Simulation summary

Formula	Symmetry	System	experiment	Theory	Result
HfZrN2	P4/mmm	-	-	r²SCAN	electronic density of states near the Fermi level (within about 0.2 eV) 0.290 states/eV per atom; mean carrier speed at the Fermi energy 10.82 10⁵ m/s
titanium iridium platinum silicide (Ti2IrPtSi4)	Pm	uniaxial strain ∥ [010]: +1%, transverse dimensions constant	-	GGA-PBE	electronic density of states near the Fermi level (within about 0.2 eV) 0.470 states/eV per atom; strain energy 0.869 meV per atom; axial stress under uniaxial loading (tensile positive) 1.951 GPa
α-WSi2	-	-1% axial strain in the [100] direction	unstrained WSi2 (I4/mmm): volume = 13.48 Å³/atom (diffraction)	MACE-MPA-0 (machine-learned potential)	cell volume per atom 13.4 Å³/atom
Co3Mn3AsP2	P-62m	shear strain of +4.5% between the [1-100] and [11-20] directions	-	GGA-PBE	net spin moment 1.02 μ_B/atom
nickel antimonide (NiSb)	F-43m	-	-	GGA-PBEsol	electronic density of states near the Fermi level (within about 0.2 eV) 0.806 states/eV per atom; mean carrier speed at the Fermi energy 7.013 10⁵ m/s; energy relative to the P63/mmc phase 548.5 meV per atom
YAl3N4	Cmmm	-	-	GW (G0W0 from PBE)	calculated Eg^dir 2.622 eV
La2O3	P-3m1	+2.4% biaxial strain in the (10-10) plane	unstrained La2O3 (P-3m1): band gap = 6.0 eV (indirect, approximate)	GW (G0W0 from PBE)	calculated bandgap 5.28 eV
cadmium mercury beryllium selenide (CdHgBe3Se5)	Imm2	+1.2% axial strain in the [100] direction	-	vdW-DF2	calculated Eg^dir 1.383 eV